First-principles data

Calculations on an ultrathin sheet of InBiPBr (+2% in-plane biaxial strain) with revTPSS (remark: doubtful) yield a work function Φ of 4.8 eV.
Calculations on Ba2NbRuO6 (Fm-3m) with DFT-r2SCAN yield a bulk modulus K of 181 GPa.
Calculations on CuSnO2 (P4mm) with rev-vdW-DF2 yield a cell volume per atom of 16 A^3/atom.
With DFT-PBE, we obtain for the TiSiO4(100) surface (Cmmm) (t_film = 6.3 Å) an average nearest-neighbour interatomic distance of 1.769 Å, a vertical distance between the film's topmost and bottommost nuclei of 5.943 Å and a minimum interatomic distance of 1.666 Å.
With DFT-PBE, we obtain for the point defect V_Ga^{×} (site 2 of 3) in InGa3As2Sb2 (P3m1) (+1.6% biaxial strain in the (0001) plane, 32-atom supercell) (remark: doubtful) a M_tot per cell of 0.933 Bohr magnetons.
Calculations on the point defect V_Sb^{×} (3-fold site) in a sheet of Sb2Se3 (Se-rich limit, 30-atom supercell) with DFT-r2SCAN (remark: doubtful: it includes the strain energy of another functional's geometry) yield a formation enthalpy of 1.4 eV.
Calculations on the ordered In0.6Al0.4As(11-20) surface (R3m) (t_film = 4.2 Å) with DFT-PBEsol yield an ionization potential (IP) of 5.3 eV.
Calculations on L12 Pt3Ga (Pm-3m) with vdW-DF-C09 yield an average DOS within approximately ±0.4 eV of the Fermi level of 0.612 states/eV per atom.
With DFT-r2SCAN, we obtain for YSc2N3 (C2/m) a calculated energy band gap of 0.5 eV.
With optB86b-vdW, we obtain for the WPb2(0001) surface (P6222) (t_film = 10.2 Å) (remark: doubtful: it includes the strain energy of another functional's geometry) an E_surf of 0.8 J/m^2.
With DFT (LDA), we obtain for the point defect V_Te^{×} (5-fold site) in ScTaGe2Te2 (P4mm) (24-atom supercell, elemental reference states) (remark: doubtful: it includes the strain energy of another functional's geometry) a formation enthalpy of 2.5 eV.
Calculations on the Cu3Sn(0001) surface (P63/mmc) (t_film = 6.5 Å) with DFT-PBE yield a work function Φ of 4.5 eV.
With HSE06@PBE, we obtain for SbNbO4 (Pna21) a calculated largest eigenvalue gap in the neighborhood of the Fermi level of 4.065 eV and a calculated energy gap between occupied and unoccupied states of 4.065 eV. Experimentally, it has a band gap of 3.1 eV (powder, diffuse reflectance).
With r2SCAN+rVV10, we obtain for the point defect Sb_Mo (site 2 of 2) in ordered W0.25Mo0.75S2 (Imm2) (1 out of 6) (remark: doubtful) a calculated largest eigenvalue gap in the neighborhood of the Fermi level of 0.295 eV.
With DFT-r2SCAN, we obtain for eta-AuSn4 (Ccce) (remark: doubtful: it includes the strain energy of another functional's geometry) a formation energy per atom of 0.0 eV atom⁻¹. Measurements on AuSn4 (η, Aea2) find a formation enthalpy of -38.7 kJ/mol (273 K).
With DFT-PBEsol, we obtain for Y2InGa3N6 (P31m) an alloy formation enthalpy from the P3m1 parent compounds InGaN2 and YGaN2 of 0.926 meV/atom.